Simulation summary

We ran DFT-LDA on SnSi3 (space group P-4m2) (remark: doubtful: it includes the strain energy of another functional's geometry) and found that its formation energy is 0.1 eV per atom.

When TaSn3Se8 (space group P2/m) is calculated with r2SCAN+rVV10, the density of states within about 0.4 eV of the Fermi level is 0.193 states/eV per atom.

When In5GaP5Sb (space group Pmm2) is calculated with SOGGA, the formation energy is -0.1 eV per atom.

When magnesium pyroarsenate (space group C2/m) (on the lattice of Mg2Ta2O7) is calculated with DD-r2SCANH, the calculated band gap is 6.0 eV.

When V3SnO8 (space group P2) is calculated with revTPSS, the net magnetic moment is 0.2 μB per atom.

When MnBiO3 (space group Pm-3m) is calculated with SCAN+rVV10, the volume is 11 Å³ per atom.

When Y3MoSe6 (space group R-3) is calculated with r2SCAN meta-GGA (remark: doubtful: a missing or small moment may come from starting with too little spin, or none), the calculated band gap is 0.0 eV.

We ran SCAN+rVV10 on IrAgZnGa (space group F-43m) and found that its formation energy is -0.1 eV per atom.

When Co2NiAl3 (space group P3m1) is calculated with SevenNet-0 (machine-learned potential), the shear modulus (Hill average) is 41.63 GPa, the Young's modulus (Hill average) is 113.1 GPa, the elastic constant C11 is 201.7 GPa, the elastic constant C12 is 119.3 GPa, the elastic constant C13 is 85.17 GPa and the elastic constant C33 is 219.9 GPa.

When Rh5Fe (space group P4/mmm) is calculated with PET-OMat-S (machine-learned potential) (remark: not the ground state), the shear modulus (Hill average) is 130.4 GPa, the Young's modulus (Hill average) is 244.0 GPa, the elastic constant C11 is 275.4 GPa, the elastic constant C12 is -56.47 GPa, the elastic constant C13 is 9.73 GPa and the elastic constant C33 is 174.2 GPa.

When PbSn2HgS4 (space group Cmmm) is calculated with PET-MAD-S 1.6 (machine-learned potential), the bulk modulus is 59 GPa.

We ran MACE-MPA-0 (machine-learned potential) on calcium metaborate (space group I4/m) and found that its shear modulus (Hill average) is 47.13 GPa, its Young's modulus (Hill average) is 113.7 GPa, its elastic constant C11 is 128.1 GPa, its elastic constant C12 is 21.93 GPa, its elastic constant C13 is -7.81 GPa and its elastic constant C33 is 356.0 GPa.

We ran r2SCAN+D3(BJ) on C4H10N4O2 (space group P21/c) and found that its volume is 8 Å³ per atom. In experiments on it, the volume is 8.16 Å³/atom (173 K, diffraction).

When SrIn (space group R-3m) (started as CuPt type) is calculated with DFT (PBEsol), the transverse speed of sound in a polycrystal is 1.382 km/s and the elastic Debye temperature is 141.5 K.

When Li3AgCl4 (space group R3m) is calculated with DFT (PBEsol), the lowest optical phonon at the zone centre (negative if imaginary) is 22.64 cm⁻¹, the mean electronic relative permittivity is 2.875, the long-wavelength refractive index (mean over directions) is 1.696 and the birefringence (extraordinary less ordinary index) is -0.007.

We ran HSE06+D3(BJ) on C4H5IN2O (space group P-1) and found that its calculated smallest direct gap is 4.837 eV and its hole mass (harmonic mean over directions) is 2.960 m_e.